First-principles data

In experiments on Cr2Se3 (R-3), a = 6.25, c = 17.28 Å (diffraction). In experiments on Cr2Se3 (M (monoclinic, I2/m), C2/m), the density is 5.84 g/cm³ (X-ray density). With DFT-LDA, we obtain for Cr2Se3 [R-3] a mass density of 6.484 g/cm^3, an average nearest-neighbor distance ⟨d_NN⟩ of 2.451 Å, a cell length a of 6.045 Å, a unit cell dimension c of 16.55 Å and a Se-site bond length averaged over the 4 nearest neighbours of 2.457 Å.
With MACE-MPA-0 (machine-learned potential), we obtain for ZrTa2Ge2Si4 [C2] (remark: without LO-TO splitting) a highest-frequency Γ mode without LO–TO splitting of 344 cm-1.
Calculations on RbGeBr2I [P4/mmm] (at 2 GPa) with PBE+D3(BJ)-ATM yield a V/N of 32.9 A^3/atom.
Calculations on Pb4Sn2Ta2O13 [Imm2] with MACE-MPA-0 (machine-learned potential) yield an E_f of -2.08 eV per atom.
In the lab, unstrained PbFe0.5Nb0.5O3 (perovskite, Cm) shows a band gap of 2.67 eV (ceramic). With DFT-LDA, we obtain for Pb2FeNbO6 [P4/mmm] (lattice fixed to that of Ba2FeNbO6) a calculated band-gap energy of 0.00 eV.
As measured, TiCu (P4/mmm) at ambient pressure has a volume of 14.08 Å³/atom (diffraction). With RPBE, we obtain for TiCu [P-6m2] (under 5 GPa) a V/N of 14.4 A^3/atom.
Calculations on NbO2 [I4_1/amd] ((001) plane strained biaxially by +3%) with DFT (PBEsol) yield a strain component in the direction normal to (001) of -0.932 %.
Calculations on GeSiCSn [R3m] (shear strain of +4.5% between the [1-100] and [11-20] directions) with DFT (PBEsol) yield an electronic density of states near the Fermi level (within about 0.2 eV) of 0.066 states/eV per atom, an E_strained − E_unstrained of 7.781 meV atom⁻¹ and a shear stress τ of 2.967 GPa.
Calculations on CdFe2O4 [I41/amd] (-2% biaxial strain in the (001) plane) with MACE-MPA-0 (machine-learned potential) (remark: doubtful) yield an E_strained − E_unstrained of 4.728 meV atom⁻¹ and an average of the two in-plane principal stresses (tension taken as positive) of -2.981 GPa.
With PET-OMAD-S (machine-learned potential), we obtain for YGa2AlN4 [P2/m] a V/N of 10.5 A^3/atom.
Calculations on Pb2SnTiO6 [Fm-3m] with DFT-LDA yield a directional harmonic mean hole mass ⟨1/m_h*⟩⁻¹ of 0.498 mₑ and an energy difference ΔE with respect to the P4mm phase of 16.67 meV atom⁻¹.
With PBE+D3(BJ), we obtain for MoTaSe4 [P-6m2] an E_f of -0.74 eV per atom.
With DFT (r2SCAN), we obtain for SiO2 [P4_12_12] (under 4 GPa) (remark: doubtful) an enthalpy difference with respect to the P63/mmc structure of -101.6 meV atom⁻¹.
Calculations on TiSSe [P3m1] with PBE+D3(BJ) yield an electronic density of states near the Fermi level (within about 0.2 eV) of 0.253 states/eV per atom, an avg. Fermi velocity v_F of 3.678 10⁵ m/s, an arithmetic mean of the Voigt and Reuss shear moduli of 31.05 GPa, a Young's modulus (Voigt–Reuss–Hill average) of 74.85 GPa, a C11 of 125.4 GPa and a C12 of 26.45 GPa.
Calculations on Ni3SO6 [R3] with DFT (PBE) (remark: not the ground state) yield an E_f of -0.63 eV per atom.
With DFT (PBEsol), we obtain for In2GaAl3N6 [Cm] a shortest N nearest-neighbour distance of 1.882 Å and a longest N–neighbour distance in the first coordination sphere of 2.160 Å.